First-principles data

Calculations on a neutral S vacancy (site 2 of 3) in WMo3S6Se2 (Imm2) (24-atom cell) with rVV10 yield a calculated widest gap near the Fermi level of 0.409 eV and a calculated gap between filled and empty levels of 0.409 eV.
Calculations on Cl substituting for Se (4-fold site) in BaYCuSe3 (Cmcm) (1 in 18) with r2SCAN+D3(BJ) yield a calculated widest gap near the Fermi level of 1.309 eV and a calculated gap between filled and empty levels of 0.000 eV.
Calculations on a Sn<sub>Bi</sub> center (site 2 of 2) in SrBi<sub>2</sub>ZrO<sub>6</sub> (R3) (on 1 of 8 sublattice sites) with r2SCAN meta-GGA yield a calculated widest gap near the Fermi level of 1.641 eV and a calculated gap between filled and empty levels of 0.766 eV.
Calculations on vanadium on the Cr site in hashemite (barium chromate(VI)) (on 1 of 8 sublattice sites) with HSE06 hybrid DFT yield a calculated widest gap near the Fermi level of 2.279 eV, a calculated gap between filled and empty levels of 2.279 eV, a net spin moment of the cell of 1 μB and a largest spin moment on one atom of 0.750 μB. In the lab, undoped BaCrO4 (Pnma) shows a band gap of 2.63 eV.
Calculations on a neutral Mg vacancy (site 1 of 2) in Mg2Zn2Se3Te (Cm) (32-atom cell) with DD-r2SCANH (remark: doubtful: the moment doesn't fit the electron count, so bands are partly filled on this k-mesh) yield a calculated widest gap near the Fermi level of 2.109 eV, a calculated gap between filled and empty levels of 0.000 eV, a net spin moment of the cell of 1.5 μB and a largest spin moment on one atom of 0.555 μB.
Calculations on a S<sub>O</sub> center (site 4 of 7) in Na<sub>2</sub>ZrGe<sub>2</sub>O<sub>7</sub> (P-1) (on 1 of 14 sublattice sites) with evGW0@r2SCAN yield a calculated widest gap near the Fermi level of 6.164 eV and a calculated gap between filled and empty levels of 6.164 eV.
With DFT-LDA, we obtain for In substituting for Cd (site 2 of 2) in Cd2ZnSe3 (P3m1) (1 in 8) a calculated widest gap near the Fermi level of 0.209 eV and a calculated gap between filled and empty levels of 0.000 eV. When undoped Cd2ZnSe3 (alloy, P63mc) is measured, the band gap is 1.99 eV (295 K, photoluminescence).
Calculations on a P<sub>Pb</sub> center (3-fold site) in tetragonal trilead tetraoxide (on 1 of 12 sublattice sites) with HSE06 hybrid DFT (remark: doubtful) yield a calculated widest gap near the Fermi level of 0.786 eV. Experiment gives undoped Pb3O4 (P42/mbc) a band gap of 2.1 eV (powder, optical).